| crystal | space group | system | functional | remark | result | experiment |
|---|---|---|---|---|---|---|
| Hf2ZrSnS8 | P1 | at a pressure of 0.5 GPa | rev-vdW-DF2 | - | hole effective mass (harmonic mean over directions) 0.631 m₀ | - |
| C5FeO5 | C2/c | at a pressure of 2 GPa | TASK | doubtful | hole effective mass (harmonic mean over directions) 7.140 m₀ | - |
| C6H7N3O3 | P21/c | -0.8% biaxial strain in the (001) plane | optB88-vdW | - | hole effective mass (harmonic mean over directions) 5.532 m₀ | - |
| ordered Sr0.5Ca0.5SO4 | R-3 | -1.6% [0001] uniaxial strain | WC | - | hole effective mass (harmonic mean over directions) 2.938 m₀ | - |
| L12 TiAl3 | - | +0.75% (001) biaxial strain | PBEsol | - | atomic volume 15.6 Å3/atom | - |
| YRhH6 | R-3m | -3% [0001] uniaxial strain, lateral dimensions fixed | r2SCAN | - | computed bandgap 1.51 eV | - |
| C8H18N2O4 | C2/m | at 1.5 GPa | HSE06+D3(BJ) | without LO-TO splitting | highest phonon wavenumber at q = 0 (without LO–TO splitting) 3184 cm⁻¹ | - |
| CoCuO4 | Cmmm | - | r²SCAN-L | - | mean density of states in a window of roughly ±0.2 eV centred on EF 0.620 states/eV per atom; spin polarization P close to the Fermi level -31.86 %; maximum local spin moment 0.920 μB | - |
| ordered Cd0.5Hg0.5S0.5Te0.5 | P3m1 | +1% (11-20) biaxial strain | PBEsol | - | atomic volume 29.8 Å3/atom | - |
| Be2Sn2P3Bi | C2 | - | r2SCAN | - | atomic volume 22.2 Å3/atom | - |
| Ba2In2O5 | Ima2 | -2% uniaxial strain along [010] | DSH | - | computed bandgap 3.08 eV | Ba2In2O5 (Ima2): optical gap = 2.94 eV (at an unstated temperature, by diffuse reflectance spectroscopy, on a polycrystal) |
| Ni2Co7 | Immm | - | EAM (force field) | - | GH 66.21 GPa; E_Hill 176.7 GPa; Poisson's ratio (Voigt–Reuss–Hill average) 0.334; aggregate compressional wave velocity VP 5.497 km s⁻¹; vt (polycrystal) 2.743 km s⁻¹; elastic Debye temperature θD 410.6 K | - |
| ordered Mg0.25Hg0.25Zn0.5Te | Aem2 | - | PBEsol | - | ΔE vs. I-42m order -3.191 meV per atom; hole effective mass (harmonic mean over directions) 0.188 m₀ | - |
| Nb6Fe7 | R-3m | at a pressure of 4 GPa | PBEsol | - | atomic volume 13.2 Å3/atom | - |
| Mg3Au4Ga | P4/mmm | - | r2SCAN | - | softest optical mode frequency at q = 0 (negative if unstable) 20.13 cm⁻¹ | - |
| AuCoO2 | P6_3/mmc | -0.75% [0001] uniaxial strain | r²SCAN+rVV10 | - | strain energy per atom 0.736 meV per atom; σ (uniaxial, tension positive) -2.920 GPa | - |
| Mg6TeSe5 | C2/m | - | HSE06 | - | computed minimum vertical band gap 1.769 eV; hole effective mass (harmonic mean over directions) 0.374 m₀ | - |
| Mo2ReS3Se3 | Cm | - | SOGGA | - | mean density of states in a window of roughly ±0.2 eV centred on EF 0.444 states/eV per atom | - |
| Si5Ge6C | Pm | at a pressure of 3 GPa | rev-vdW-DF2 | - | computed bandgap 0.00 eV | - |
| BaSrCl4 | P4/mmm | +1.6% biaxial strain in the (110) plane | r2SCAN | - | atomic volume 31.4 Å3/atom | - |
| PbZn4S3Se2 | I4mm | - | r2SCAN | - | mean density of states in a window of roughly ±0.2 eV centred on EF 0.084 states/eV per atom | - |
| RuCo2CuRh2Al6 | Pmm2 | - | BLYP | - | mean density of states in a window of roughly ±0.4 eV centred on EF 0.394 states/eV per atom | - |
| NTe | Cmcm | initially P21/c | r²SCAN+rVV10 | doubtful: two programs disagree under rev-vdW-DF2 | atomic volume 18.5 Å3/atom | - |
| MnAgF6 | R-3 | at the lattice parameters of ReAgF6 | LDA | - | mean density of states in a window of roughly ±0.2 eV centred on EF 0.755 states/eV per atom; spin polarization P close to the Fermi level 93.32 %; maximum local spin moment 2.371 μB | - |
| C5H4N2O3Se2 | P-1 | at 6 GPa | revPBE0 | - | computed bandgap 3.28 eV | - |
| TiW3CN3 | P3m1 | - | MACE-MPA-0 (machine-learned potential) | - | atomic volume 10.0 Å3/atom | - |
| ordered Mg2PCl0.5I0.5 | R-3m | - | r2SCAN | - | density 3.051 g/cm^3; ⟨dNN⟩ 2.692 Å; unit-cell parameter a 3.935 Å; lattice parameter c 39.14 Å; average first-shell bond length around the Mg site 2.696 Å | - |
| Cu3Ni | P4/mmm | - | PBEsol | - | computed bandgap 0.00 eV | Cu0.75Ni0.25 (alloy, Fm-3m): band gap = 0 eV (metallic, no gap) |
| Co6IrGe4 | P3m1 | - | PBEsol | - | softest optical mode frequency at q = 0 (negative if unstable) 49.89 cm⁻¹ | - |
| Si3C2Sn | P3m1 | - | optB88-vdW | - | computed bandgap 0.00 eV | - |
| CsLaAs | Imm2 | - | PET-OMat-S (machine-learned potential) | without LO-TO splitting | highest phonon wavenumber at q = 0 (without LO–TO splitting) 160 cm⁻¹ | - |
| Co2NiIn | P4/mmm | - | HSEsol | without LO-TO splitting | highest phonon wavenumber at q = 0 (without LO–TO splitting) 255 cm⁻¹ | - |